PET-OMat-S (machine-learned potential) gives InGaPAs in R3m (-1% equibiaxial strain in (0001)) a mean atomic volume of 24.7 Å^3/atom.
DFT (PBEsol) gives spinel ZnCr2O4 (-1.2% equibiaxial strain in (001)) (remark: not the ground state) a mean atomic volume of 10.1 Å^3/atom. Measurements on unstrained ZnCr2O4 (Fd-3m) find a volume of 10.32 Å³/atom (298 K, diffraction).